First-principles data

Within r2SCAN+rVV10, monoclinic YBi₂SbTe₆ [P2₁/m] is found to have a V/N of 35 A^3/atom. Within r2SCAN+rVV10, monoclinic neptunium palladium antimonide NpPd₂Sb [P2₁/c] is found to have a V/N of 21 A^3/atom. Within r2SCAN+U, rhombohedral ordered CrBr₁.₅Cl₁.₅ [R32] is found to have a V/N of 24 A^3/atom. Measurements on NiCl2 (R-3m) find a volume of 20.31 Å³/atom (diffraction). cubic NiCl₂ (nickelous chloride) [Fd3̄m] was studied in r2SCAN+U+rVV10, where its V/N equals 20 A^3/atom. orthorhombic beryllium cobalt aluminum oxide BeCoAlO₄ [Pnma] was studied in r2SCAN+U, where its V/N equals 8 A^3/atom. Within HSE06, NaSrGd2Y3O5Cl6 [Cm] is found to have a V/N of 22 A^3/atom. Within r2SCAN, triclinic zinc gold fluoride ZnAuF₃ [P1̄] is found to have a V/N of 13 A^3/atom. triclinic BP₃N₆ [P1] was studied in r2SCAN, where its V/N equals 10 A^3/atom. Within r2SCANh, orthorhombic Zn₂HfSnW₂O₁₂ [Pnc2] is found to have a V/N of 11 A^3/atom. Within r2SCAN+U, rhombohedral chromium rhodium oxide CrRh₃O₆ [R3̄m] is found to have a V/N of 10 A^3/atom. ZrTi2Ni3As [Pmmn] was studied in r2SCAN, where its V/N equals 14 A^3/atom. Within r2SCAN, orthorhombic copper gallium silicide CuGaSi₂ [Cmmm] is found to have a V/N of 17 A^3/atom. Within r2SCAN+rVV10, monoclinic rhodium vanadium sulfide RhVS₃ [P2₁/m] is found to have a V/N of 17 A^3/atom. monoclinic gallium aluminum molybdenum telluride GaAl₂MoTe₆ [C2] was studied in r2SCAN+rVV10, where its V/N equals 31 A^3/atom. Experimentally, B6O (R-3m) has a volume of 7.37 Å³/atom (diffraction). alpha-hexaboron monoxide was studied in PBEsol, where its V/N equals 7 A^3/atom. Within rev-vdW-DF2, trigonal LiTiSCl₃ [P3̄1m] is found to have a V/N of 20 A^3/atom.